Task: estimate the HSE06 result for Pb4Sn(CO3)5 (space group P1).
Answer: theoretical bandgap 4.3 eV

Task: estimate the PBEsol result for Mg3AuAl2 (space group Pmma).
Answer: theoretical bandgap 0.0 eV

Q: What does GW (G0W0@r2SCAN) give for tetragonal Bi2LuO4Br (space group P4/mmm) (start: r²SCAN)?
A: The theoretical bandgap is 2.8 eV.

Q: What does HSE06 give for tetragonal SnHgLi2Se4 (space group I-42m)?
A: The theoretical bandgap is 1.8 eV.
Measurements on SnHgLi2Se4 (Pmn21) find a band gap of 1.93 eV (single crystal).

Task: estimate the HSE06 with spin-orbit coupling result for rhombohedral ordered In0.5Ga0.5Te (space group R3m).
Answer: theoretical bandgap 0.6 eV

Task: estimate the r2SCAN+rVV10 result for monoclinic NICl (space group C2/m).
Answer: theoretical bandgap 1.7 eV

Task: estimate the an optimally tuned hybrid with spin-orbit coupling result for cubic HfCs2I6 (space group Fm-3m).
Answer: theoretical bandgap 4.0 eV

Q: What does HSE06 give for tetragonal ZnNaPS4 (space group I-4)?
A: The theoretical bandgap is 3.5 eV.

Task: estimate the HSE06 result for triclinic Mo2Hg2O7 (space group P-1).
Answer: theoretical bandgap 3.2 eV

Q: What does HSE06 give for orthorhombic AgTlTe (space group Pnma)?
A: The theoretical bandgap is 1.1 eV.

Task: estimate the DD-RSH-CAM with spin-orbit coupling result for orthorhombic CdMgBa2Te4 (space group Pmc21).
Answer: theoretical bandgap 2.3 eV

Q: What does HSE06 give for CaSn(BO3)2 (space group R-3)?
A: The theoretical bandgap is 5.9 eV.

Q: What does r2SCAN give for Sr2ZnBeF8 (space group P21)?
A: The theoretical bandgap is 6.2 eV.

Q: What does HSE06 give for rhombohedral LaKS2 (space group R-3m)?
A: The theoretical bandgap is 3.5 eV.
In experiments on LaKS2 (R-3m), the band gap is 3.82 eV (doped, band edge in photoluminescence excitation).

Task: estimate the HSE06 result for Mg2H2Te (space group P-3m1).
Answer: theoretical bandgap 1.5 eV

Q: What does HSE06 give for tetragonal ZnMnBaP2 (space group I-4m2)?
A: The theoretical bandgap is 0.8 eV.